Simulation summary

Formula; Space group; Case; Functional; Result; experiment
SnBi2Sb2Te7; P3m1; +1.6% equibiaxial strain in (0001); rev-vdW-DF2; "lattice constant a 4.465 angstrom; lattice parameter c 23.54 angstrom; calculated density 6.839 g/cm3; average distance from each atom to its closest neighbor 3.114 angstrom; shortest Bi nearest-neighbour distance 3.097 angstrom; longest Bi–neighbour distance in the first coordination sphere 3.283 angstrom"; -
ordered Si0.5Ge0.5; P-6m2; +1.6% equibiaxial strain in (0001); DFT-r2SCAN; "lattice constant a 3.969 angstrom; lattice parameter c 6.430 angstrom; calculated density 3.812 g/cm3; average distance from each atom to its closest neighbor 2.398 angstrom; shortest Ge nearest-neighbour distance 2.425 angstrom; longest Ge–neighbour distance in the first coordination sphere 2.473 angstrom"; -
PtPdSi2; Pmn21; -0.8% equibiaxial strain in (001); DFT (LDA); "lattice constant a 3.499 angstrom; b 5.497 angstrom; lattice parameter c 6.005 angstrom; calculated density 10.28 g/cm3; average distance from each atom to its closest neighbor 2.410 angstrom; shortest Pt nearest-neighbour distance 2.417 angstrom"; -
Zr2SiPb; Pmn21; -2% uniaxial deformation along [010]; DFT-PBEsol; "lattice constant a 3.996 angstrom; b 7.256 angstrom; lattice parameter c 5.673 angstrom; calculated density 8.435 g/cm3; average distance from each atom to its closest neighbor 2.747 angstrom; shortest Si nearest-neighbour distance 2.707 angstrom"; -
RuCo2NiSi8; C2/m; -; DFT-PBE; "lattice constant a 12.86 angstrom; b 3.823 angstrom; lattice parameter c 6.683 angstrom; calculated density 5.152 g/cm3; average distance from each atom to its closest neighbor 2.325 angstrom; β angle of the conventional unit cell 99.72 degrees"; -
Cu2PbNP; P4/mmm; -; DFT-PBE; "lattice constant a 3.898 angstrom; lattice parameter c 5.391 angstrom; calculated density 7.686 g/cm3; average distance from each atom to its closest neighbor 2.260 angstrom; shortest Cu nearest-neighbour distance 1.949 angstrom; longest Cu–neighbour distance in the first coordination sphere 1.949 angstrom"; -
ScIn2GaO6; R3; -1.2% equibiaxial strain in (0001); DFT-PBE; "lattice constant a 5.321 angstrom; lattice parameter c 14.59 angstrom; calculated density 6.133 g/cm3; average distance from each atom to its closest neighbor 2.038 angstrom; shortest Sc nearest-neighbour distance 2.057 angstrom; longest Sc–neighbour distance in the first coordination sphere 2.190 angstrom"; -
Nb2CAs MAX phase; -; -; DFT-r2SCAN; "lattice constant a 3.345 angstrom; lattice parameter c 11.87 angstrom; calculated density 7.875 g/cm3; average distance from each atom to its closest neighbor 2.342 angstrom"; a = 3.324 Å (powder, X-ray diffraction), density = 8.05 g/cm³
PtNi3GeSi3; Pm; -; DFT-PBEsol; "lattice constant a 5.277 angstrom; b 3.434 angstrom; lattice parameter c 5.712 angstrom; calculated density 8.473 g/cm3; average distance from each atom to its closest neighbor 2.317 angstrom; β angle of the conventional unit cell 90.11 degrees"; -
beta-NaS; -; +0.5% uniaxial deformation along [0001]; DFT-PBE; "lattice constant a 4.504 angstrom; lattice parameter c 10.33 angstrom; calculated density 2.015 g/cm3; average distance from each atom to its closest neighbor 2.540 angstrom; shortest S nearest-neighbour distance 2.170 angstrom; longest S–neighbour distance in the first coordination sphere 2.170 angstrom"; "unstrained NaS (β, Li2O2 type, P63/mmc): density = 2.05 g/cm³; unstrained NaS (P63/mmc): a = 4.494, c = 10.228 Å (X-ray rotation and powder photographs)"
Sc3In2N5; R-3m; -; DFT-PBEsol; "lattice constant a 3.234 angstrom; lattice parameter c 38.91 angstrom; calculated density 6.143 g/cm3; average distance from each atom to its closest neighbor 2.255 angstrom; shortest N nearest-neighbour distance 2.235 angstrom; longest N–neighbour distance in the first coordination sphere 2.315 angstrom"; -
Zn3P2O8; C2/c; +0.8% uniaxial strain along [010]; DFT-PBE; "lattice constant a 8.323 angstrom; b 5.708 angstrom; lattice parameter c 15.56 angstrom; calculated density 3.581 g/cm3; average distance from each atom to its closest neighbor 1.637 angstrom; shortest Zn nearest-neighbour distance 1.920 angstrom"; "Zn3P2O8 (C2/c): a = 8.14, b = 5.63, c = 15.04 Å (on the paper's own axes); unstrained Zn3P2O8 (monoclinic, C2/c): density = 3.83 g/cm³"
TaNbMo3; R3m; +2.4% uniaxial deformation along [1-100]; DFT-PBE; "lattice constant a 4.612 angstrom; lattice parameter c 13.88 angstrom; calculated density 11.11 g/cm3; average distance from each atom to its closest neighbor 2.737 angstrom; shortest Ta nearest-neighbour distance 2.768 angstrom; longest Ta–neighbour distance in the first coordination sphere 3.233 angstrom"; -
CoNiGeSi; Pm; -; DFT-PBEsol; "lattice constant a 5.246 angstrom; b 3.204 angstrom; lattice parameter c 5.837 angstrom; calculated density 7.391 g/cm3; average distance from each atom to its closest neighbor 2.282 angstrom; β angle of the conventional unit cell 90.24 degrees"; -
Sc2GeHfO7; Cm; -1% equibiaxial strain in (001); DFT-r2SCAN; "lattice constant a 6.536 angstrom; b 8.701 angstrom; lattice parameter c 5.272 angstrom; calculated density 5.114 g/cm3; average distance from each atom to its closest neighbor 1.873 angstrom; shortest Ge nearest-neighbour distance 1.717 angstrom"; -
ZrTaCN; R3m; +1.5% equibiaxial strain in (0001); DFT-PBE; "lattice constant a 3.257 angstrom; lattice parameter c 15.65 angstrom; calculated density 10.34 g/cm3; average distance from each atom to its closest neighbor 2.257 angstrom; shortest Zr nearest-neighbour distance 2.305 angstrom; longest Zr–neighbour distance in the first coordination sphere 2.349 angstrom"; -
YSc2InN4; I-4m2; -2% equibiaxial strain in (001); DFT-PBE; "lattice constant a 4.585 angstrom; lattice parameter c 9.476 angstrom; calculated density 5.828 g/cm3; average distance from each atom to its closest neighbor 2.270 angstrom; shortest Y nearest-neighbour distance 2.297 angstrom; longest Y–neighbour distance in the first coordination sphere 2.449 angstrom"; -
SiO2; P6422; +1.5% uniaxial strain along [1-100]; DFT-PBEsol; "lattice constant a 5.141 angstrom; lattice parameter c 5.522 angstrom; calculated density 2.388 g/cm3; average distance from each atom to its closest neighbor 1.618 angstrom; shortest Si nearest-neighbour distance 1.617 angstrom; longest Si–neighbour distance in the first coordination sphere 1.620 angstrom"; unstrained SiO2 (β-quartz, P6222): a = 4.999, c = 5.459 Å, density = 2.53 g/cm³ (high-temperature form)
AgCuHgI4; P222; -; DFT-PBE; "lattice constant a 6.276 angstrom; b 6.421 angstrom; lattice parameter c 6.537 angstrom; calculated density 5.545 g/cm3; average distance from each atom to its closest neighbor 2.703 angstrom; shortest Ag nearest-neighbour distance 2.860 angstrom"; -
CuZn2Mn9O16; C2; -; PBE+U; "lattice constant a 8.288 angstrom; b 8.232 angstrom; lattice parameter c 9.331 angstrom; β angle of the conventional unit cell 90.10 degrees"; -
BaAl2HfO6; Imm2; -; DFT-PBE; "lattice constant a 5.537 angstrom; b 7.596 angstrom; lattice parameter c 5.356 angstrom; calculated density 6.867 g/cm3; average distance from each atom to its closest neighbor 2.002 angstrom"; -
TaReS4; P-3m1; under an applied pressure of 6 GPa; PBE+D3(BJ); "lattice constant a 3.182 angstrom; lattice parameter c 22.41 angstrom; calculated density 8.373 g/cm3; average distance from each atom to its closest neighbor 2.407 angstrom; Ta-site bond length averaged over the 6 nearest neighbours 2.432 angstrom"; -
TaVSe5; I4mm; at 1.5 GPa; DFT-PBEsol; "lattice constant a 6.559 angstrom; lattice parameter c 11.40 angstrom; calculated density 4.245 g/cm3; average distance from each atom to its closest neighbor 2.309 angstrom; shortest Ta nearest-neighbour distance 2.338 angstrom; longest Ta–neighbour distance in the first coordination sphere 2.439 angstrom"; -
rhombohedral KNbO3; R3m; -; DFT-PBE; "lattice constant a 5.735 angstrom; lattice parameter c 7.059 angstrom; calculated density 4.460 g/cm3; average distance from each atom to its closest neighbor 2.071 angstrom; closest interatomic contact involving niobium 1.893 angstrom"; KNbO3 (Amm2): density = 4.59 g/cm³ (298 K)